DFT results

Compound; Symmetry; System; Method; Result; expt.
SrPtO3; No. 182; on the lattice of CaPtO3; GW (G₀W₀@r2SCAN); theoretical direct band gap 4.600 eV; -
K4Ag3AuZr2S8; No. 5; -; HLE16; theoretical direct band gap 2.778 eV; -
SnSc6Te10; No. 166; +3% biaxial strain in the (0001) plane; HSE06+D3; "theoretical direct band gap 1.355 eV; E_strained − E_unstrained 13.58 meV/atom; ⟨σ∥⟩ (tension positive) 2.286 GPa"; -
In2Si2O7; P21/m; +0.75% uniaxial strain along [100]; HSE06; theoretical direct band gap 4.356 eV; -
Al2B6N5P3; No. 156; +1% uniaxial strain along [1-100]; HSE06; "theoretical direct band gap 1.805 eV; median optical excitation energy 8.458 eV"; -
Sn2SSeTe2; No. 3; -; HSE06; "theoretical direct band gap 1.208 eV; median optical excitation energy 2.522 eV"; -
BaYCuS2Te; No. 63; -; PBEsol; theoretical direct band gap 0.567 eV; -
GaBP2; No. 115; -; HSE06; theoretical direct band gap 1.526 eV; -
Y4C3; No. 220; at 4.5 GPa; evGW@r2SCAN; theoretical direct band gap 0.716 eV; -
LaBi2O4Cl; No. 123; +1% biaxial strain in the (001) plane; r2SCAN; theoretical direct band gap 1.899 eV; unstrained LaBi2O4Cl (P21/c): band gap = 2.79 eV (powder, optical absorption edge)
Ge2S3H2; R-3; -1.5% biaxial strain in the (0001) plane; MN12-SX; theoretical direct band gap 3.273 eV; -
Al8N2AsP3Sb2; No. 5; -; evGW0@PBEsol; "theoretical direct band gap 1.512 eV; median optical excitation energy 5.008 eV"; -